DFT results

According to PBEsol, HfSiC2 (space group P63mc, hexagonal) has a ΔEf of -0.05 eV per atom.

According to PBEsol+D3(BJ), Cd4S2SeTe (space group P-4m2, tetragonal) (remark: doubtful: it includes the strain energy of another functional's geometry) has a ΔEf of -0.48 eV per atom.

At the PBEsol level, BiNa3Sb2Te6 (space group C2/m, monoclinic) (remark: doubtful: it relaxed to a cell whose proportions differ from the given one's by over 8%) shows a ΔEf of -0.47 eV per atom.

At the r2SCAN level, MoCo3 (space group I4/mmm) (remark: doubtful) shows a ΔEf of 0.15 eV per atom. In the lab, MoCo3 (P63/mmc) shows a formation enthalpy of -21.2 kJ/mol (298 K, solid-electrolyte emf data).

According to mBEEF, MgZn4Se5 (space group R-3m) (remark: doubtful: it includes the strain energy of another functional's geometry) has a ΔEf of -0.54 eV per atom.

At the r2SCAN level, ZrTe3 (space group P21/m, monoclinic) (remark: doubtful: it includes the strain energy of another functional's geometry) shows a ΔEf of -0.82 eV per atom.

At the r²SCAN+SOC level, CdPb4STe4 (space group R-3m, rhombohedral) (remark: doubtful: it includes the strain energy of another functional's geometry) shows a ΔEf of -0.43 eV per atom.

According to SevenNet-0 (machine-learned potential), SrAg2P2 (space group I4/mmm) has a ΔEf of -0.51 eV per atom.